r2SCAN meta-GGA predicts that Au2GeSnY2 (#156) (superlattice, 2/2 stacking) has a volume of 22 Å3/atom. MACE-MPA-0 (machine-learned potential) predicts that GdScO3 (gadolinium scandate) (#156) (superlattice, 1/1 stacking) has a frequency of the highest optical mode at Γ in the computed cell of 532.3 cm-1. GGA-PBEsol predicts that CuF2Li (#194) has a volume of 9 Å3/atom. PET-MAD-S 1.6 (machine-learned potential) predicts that Ag3Au3Li2 (#187) (superlattice, 1/1 stacking) has a volume of 17 Å3/atom. HSEsol gives a free-standing 2D crystal of MgCl2 (magnesium dichloride) (parallel-stacked bilayer, Cl on top of Cl) a computed lowest direct band-gap energy E_dir of 7.223 eV. GGA-PBEsol predicts that FeMnNi2 (#187) (superlattice, 1/1 stacking) has a DOS within ~0.4 eV of EF of 1.387 states/eV per atom and a spin polarisation in the vicinity of the Fermi level of -6.98 %. r2SCAN+D3(BJ) gives 1T-TiS2 (P-3m1) a volume of 19 Å3/atom. When it is measured, the volume is 19.14 Å³/atom (diffraction). PBE+D3(BJ) predicts that AlS2Se2V (#6) (superlattice, 1/1 stacking) has a ΔEf of -0.7 eV/atom. GGA-PBEsol predicts that CaLaPbSn5 (#47) (superlattice, 2/2 stacking) has a ΔEf of -0.5 eV/atom. r2SCAN+D3(BJ) gives a free-standing 2D crystal of InTe (indium monotelluride) (bilayer, 180° twist, Te on top of Te) an electron affinity of 3.8 eV. DFT-LDA predicts that Sc (scandium) (#225) has a computed energy gap of 0.0 eV. As measured, Sc (phase not stated) has a band gap of 0 eV (metallic, no gap). HSE06 hybrid DFT gives a sheet of MoSeTe (remark: doubtful) an electron affinity of 4.0 eV. PBE+D3(BJ) predicts that 2H-tungsten diselenide has a B0 of 58 GPa. When WSe2 (P63/mmc) is measured, the bulk modulus is 72 GPa. GGA-PBEsol predicts that KLaO6Ti2 (#25) (remark: doubtful) has a harmonic mean of the directional hole effective masses of 1.186 m0. GGA-PBEsol gives Co4FeMnNi2 (#156) (superlattice, 2/2 stacking) a DOS within ~0.4 eV of EF of 1.228 states/eV per atom, a spin polarisation in the vicinity of the Fermi level of -21.48 % and a maximum spin magnetic moment on a single atom of 2.253 Bohr magnetons. GGA-PBEsol gives ordered CdTe0.5Se0.5 (#186) a ΔEf of -0.4 eV/atom. DFT-LDA gives zinc-blende AlAs (F-43m) a B0 of 74 GPa. In the lab, AlAs (F-43m) shows a bulk modulus of 74 GPa (zincblende). GGA-PBEsol predicts that Co2Ge2NiPtSi2 (#99) (superlattice, 2/2 stacking) (remark: doubtful) has a DOS within ~0.4 eV of EF of 0.511 states/eV per atom and a spin polarisation in the vicinity of the Fermi level of -10.47 %. PBE+D3(BJ) gives a free-standing 2D crystal of HfSe2 (hafnium diselenide) an electron affinity of 5.0 eV. PBE+D3(BJ) gives BeBr2 (beryllium bromide) (#72) a volume of 26 Å3/atom. In the lab, it shows a volume of 26.77 Å³/atom (diffraction). GGA-PBE predicts that cubic STO has a volume of 12 Å3/atom. In the lab, SrTiO3 (Pm-3m) shows a volume of 11.91 Å³/atom (diffraction). r2SCAN meta-GGA predicts that HfSnH4 (R-3m) has a volume of 12 Å3/atom. r2SCAN+rVV10 predicts that S2Se2TiZr (#164) (superlattice, 2/2 stacking) has a DOS within ~0.4 eV of EF of 0.139 states/eV per atom. GGA-PBEsol predicts that CNb2O (#166) has a DOS within ~0.4 eV of EF of 0.345 states/eV per atom. GGA-PBEsol predicts that La2AlGaO6 (P4/mmm) (1 + 1 superlattice) has a volume of 11 Å3/atom. SevenNet-l3i5+D3(BJ) (machine-learned potential) gives AlGaIn2O6 (#187) (superlattice, 1/1 stacking) a ΔEf of -2.1 eV/atom. GGA-PBEsol predicts that KLiNb2O6 (#146) has a CBM effective mass of 0.97 m0. PBE+D3(BJ) gives a free-standing 2D crystal of SbScSeTe2 (two monolayers in the same orientation, selenium above scandium) a binding energy per unit area between the two layers of 0.367 J/m2. MACE-MPA-0 (machine-learned potential) predicts that KLaBi (Imm2) has a volume of 37 Å3/atom. PBE+D3 gives InGaSbBi (R3m) (1 + 1 superlattice) a DOS within ~0.4 eV of EF of 0.123 states/eV per atom. GGA-PBE gives InAlSb2 (R3m) a ΔEf of -0.1 eV/atom. GGA-PBE gives Ni3Sn (#59) a DOS within ~0.4 eV of EF of 0.782 states/eV per atom.